Calculated properties

At the PBEsol+SOC level, ScTiBr6 (space group #148) shows a magnetic moment of 0.13 Bohr magnetons per atom.
According to PBEsol, Pd3Fe7 (space group C2/m) (spins ferromagnetic) has a magnetic moment of 1.97 Bohr magnetons per atom.
At the LDA level, NbMnS4 (space group #10) (in the unit cell of NbWS4) shows a magnetic moment of 0.31 Bohr magnetons per atom.
According to PBEsol, Cu2USi2 (space group #129) (under biaxial strain of +3% in the (100) plane, other dimensions fixed) has a magnetic moment of 0.46 Bohr magnetons per atom. When unstrained Cu2USi2 (I4/mmm) is measured, the saturation moment per atom is 0.31 μB (single crystal, 4.2 K, magnetisation).
At the HSE06 level, CuSrCl4 (space group #140) shows a magnetic moment of 0.17 Bohr magnetons per atom.
At the HSE06 level, GaRuCaBaO6 (space group #216) (remark: not the ground state) shows a magnetic moment of 0.30 Bohr magnetons per atom.
According to r²SCAN+D3(BJ), Pt3VSe6Te2 (space group #156) has a magnetic moment of 0.13 Bohr magnetons per atom.
At the PBEsol level, Sc6Ru4FeCo (space group P4/mmm) (+3% uniaxial strain along [100], other dimensions held) shows a magnetic moment of 0.12 Bohr magnetons per atom.
At the LDA level, AlPb2Mn5 (space group #139) shows a magnetic moment of 1.50 Bohr magnetons per atom.
At the r²SCAN level, Ni4Co15Fe (space group #123) (at 5 gigapascals) shows a magnetic moment of 1.63 Bohr magnetons per atom.
At the HSE06 level, Dy4SiSe3 (space group #139) shows a magnetic moment of 2.35 Bohr magnetons per atom.
At the r²SCAN level, MnDySb2 (space group #129) shows a magnetic moment of 1.16 Bohr magnetons per atom.
According to HSE06, Sc4MoIr3 (space group I4/mmm) (remark: doubtful) has a magnetic moment of 0.33 Bohr magnetons per atom.
At the r²SCAN level, PtCo3Fe (space group #11) shows a magnetic moment of 1.79 Bohr magnetons per atom.
According to r²SCAN, Fe3Cd2B2 (space group Cmmm) (on the lattice of Fe3Al2B2) has a magnetic moment of 0.72 Bohr magnetons per atom.
At the optB88-vdW level, Ni3Pd (space group #139) shows a magnetic moment of 0.57 Bohr magnetons per atom. As measured, Ni0.75Pd0.25 (alloy, Fm-3m) has a saturation moment per atom of 0.59 μB.
According to r²SCAN, WUB4 (space group #65) (under biaxial strain of +3% in the (001) plane, other dimensions fixed) (remark: doubtful) has a magnetic moment of 0.35 Bohr magnetons per atom.
According to PBEsol+SOC, TiMnF6 (space group #225) (-0.5% equibiaxial strain in (111)) has a magnetic moment of 0.62 Bohr magnetons per atom.
At the PBEsol level, Mn8TaZr3 (space group #160) (FM ordering) shows a magnetic moment of 0.47 Bohr magnetons per atom.
According to PBEsol, Mn3CdSe2Te2 (space group #160) (remark: not the ground state) has a magnetic moment of 1.84 Bohr magnetons per atom.
According to PBEsol, UAu2 (space group P6/mmm) (remark: not the ground state) has a magnetic moment of 0.73 Bohr magnetons per atom.
At the HSE06 level, IrMo2O6 (space group #164) (remark: not the ground state) shows a magnetic moment of 0.43 Bohr magnetons per atom.
According to r²SCAN, AgCo (space group #166) (+0.8% equibiaxial strain in (0001)) has a magnetic moment of 0.94 Bohr magnetons per atom.
According to HSE06, Mo2Bi2O7 (space group #227) has a magnetic moment of 0.36 Bohr magnetons per atom.